{"compound": "TaNbN2", "space_group": "P-62m", "method": "SevenNet-0 (machine-learned potential)", "remark": "without LO-TO splitting", "highest zone-center phonon frequency [cm⁻¹]": 603}
{"compound": "ZrMoN2", "space_group": "R-3m", "system": "lattice fixed to that of ZrTiN2", "method": "LDA", "density of states within about 0.2 eV of the Fermi level [states/eV per atom]": 0.497, "mean Fermi velocity [10⁵ m/s]": 5.329}
{"compound": "GaAlN2", "space_group": "P3m1", "method": "r²SCAN", "mean electron effective mass [electron masses]": 0.30}
{"compound": "Nb3Si", "space_group": "I-4", "system": "under biaxial strain of -2.25% in the (001) plane, other dimensions fixed", "method": "GGA-PBE", "density of states within about 0.4 eV of the Fermi level [states/eV per atom]": 0.711, "energy relative to the unstrained cell [meV/atom]": 19.68, "mean in-plane stress, positive in tension [GPa]": -8.555}
{"compound": "L12 scandium trialuminide", "system": "external pressure of 12 GPa", "expt.": "ScAl3 (L12 ordered cubic, Pm-3m) at ambient pressure: a = 4.103 Å (300 K); ScAl3 (Pm-3m) at ambient pressure: density = 3.032 g/cm³ (X-ray density)", "method": "GGA-PBE", "lattice constant a [Å]": 3.958, "density [g/cm³]": 3.371, "mean distance to the nearest neighbour [Å]": 2.799, "shortest distance from Al to its first shell of neighbours [Å]": 2.799, "longest distance from Al to its first shell of neighbours [Å]": 2.799, "change in volume [%]": -10.44}
{"compound": "V9Co3Ge7", "space_group": "P-6", "method": "GGA-PBE", "net magnetic moment [μB per atom]": 0.00}
{"compound": "Ti2GaAl", "space_group": "P4/mmm", "system": "under biaxial strain of +2.25% in the (001) plane, other dimensions fixed", "method": "LDA", "density of states within about 0.2 eV of the Fermi level [states/eV per atom]": 0.792, "energy relative to the unstrained cell [meV/atom]": 13.75, "mean in-plane stress, positive in tension [GPa]": 6.111}
{"compound": "PbSi4C3Ge2", "space_group": "P3m1", "method": "GGA-PBE", "volume [Å³ per atom]": 15.4}
{"compound": "NiSc", "space_group": "Pm-3m", "system": "-1.5% equibiaxial strain in (001)", "method": "MS2", "remark": "doubtful: the k-mesh, or the interpolation on it, may be too coarse", "density of states within about 0.2 eV of the Fermi level [states/eV per atom]": 0.640}
{"compound": "Hf3CrC2N2", "space_group": "P4mm", "system": "+1% equibiaxial strain in (001)", "method": "GGA-PBE", "strain normal to the (001) plane [%]": -0.360}
{"compound": "InAlCuO4", "space_group": "R3m", "method": "GGA-PBE", "density [g/cm³]": 5.551, "mean distance to the nearest neighbour [Å]": 1.953, "lattice constant a [Å]": 3.341, "lattice constant c [Å]": 25.01, "mean distance from the Cu site to its 4 nearest neighbours [Å]": 1.984}
{"compound": "ScNbMnCo", "space_group": "P4mm", "method": "LDA", "volume [Å³ per atom]": 13.9}
{"compound": "wurtzite aluminium phosphide", "expt.": "AlP (F-43m): smallest direct gap = 3.62 eV", "method": "revPBE", "calculated smallest direct gap [eV]": 2.490}
{"compound": "orthorhombic NiGe", "space_group": "Pnma", "expt.": "a = 5.381, b = 3.428, c = 5.811 Å (on the paper's own axes)", "method": "GGA-PBE", "lattice constant a [Å]": 5.398, "lattice constant b [Å]": 3.484, "lattice constant c [Å]": 5.846, "density [g/cm³]": 7.935, "mean distance to the nearest neighbour [Å]": 2.355, "shortest distance from Ni to its first shell of neighbours [Å]": 2.355}
{"compound": "Zr4S7Se", "space_group": "R3m", "method": "PET-MAD-S 1.6 (machine-learned potential)", "shear modulus (Hill average) [GPa]": 28.31, "Young's modulus (Hill average) [GPa]": 69.53, "elastic constant C11 [GPa]": 82.29, "elastic constant C12 [GPa]": 23.37, "elastic constant C13 [GPa]": 20.16, "elastic constant C33 [GPa]": 91.44}
{"compound": "HfNbWC3", "space_group": "P3m1", "method": "r²SCAN", "density [g/cm³]": 12.06, "mean distance to the nearest neighbour [Å]": 2.226, "lattice constant a [Å]": 3.177, "lattice constant c [Å]": 7.740, "mean distance from the Hf site to its 6 nearest neighbours [Å]": 2.280}
{"compound": "cubic perovskite calcium zirconium oxide", "system": "external pressure of 4.5 GPa", "method": "GGA-PBEsol", "remark": "doubtful", "hole mass (harmonic mean over directions) [m_e]": 1.241}
{"compound": "Sn3Ge3Si4", "space_group": "Imm2", "system": "-1.5% biaxial strain in the (001) plane", "method": "GFN1-xTB (tight binding)", "volume [Å³ per atom]": 25.3}
{"compound": "epsilon-Ag3Sn", "space_group": "Pmmn", "system": "-0.8% uniaxial strain along [001]", "expt.": "Ag3Sn (Pmmn): a = 4.78, b = 5.968, c = 5.184 Å (diffraction, on the paper's own axes); unstrained Ag3Sn (Pmmn): density = 9.83 g/cm³ (aged filings)", "method": "GGA-PBE", "lattice constant a [Å]": 4.897, "lattice constant b [Å]": 6.119, "lattice constant c [Å]": 5.177, "density [g/cm³]": 9.469, "mean distance to the nearest neighbour [Å]": 2.969, "shortest distance from Sn to its first shell of neighbours [Å]": 2.985}
{"compound": "Ti2Ga", "space_group": "P63/mmc", "method": "LDA", "density of states within about 0.2 eV of the Fermi level [states/eV per atom]": 1.216}
{"compound": "Al2InN3", "space_group": "Cmc21", "system": "+3% equibiaxial strain in (001)", "method": "GGA-PBE", "remark": "without LO-TO splitting", "highest zone-center phonon frequency [cm⁻¹]": 664}
{"compound": "hcp cobalt", "space_group": "P63/mmc", "expt.": "ordered moment = 1.72 μB (for Co, 0 K, neutron diffraction)", "method": "GGA-PBEsol", "density of states within about 0.2 eV of the Fermi level [states/eV per atom]": 0.888, "spin polarisation near the Fermi level [%]": -63.88, "largest spin moment on one atom [μB]": 1.682}
{"compound": "Ba2TiTaO6", "space_group": "P4/mmm", "system": "+1% equibiaxial strain in (001)", "method": "PBEsol+U", "calculated band gap [eV]": 0.00}
{"compound": "NiV2O6 (nickel metavanadate)", "system": "ultrathin sheet, under an in-plane biaxial strain of +0.5%", "method": "GGA-PBEsol", "net magnetic moment [μB per atom]": 0.22}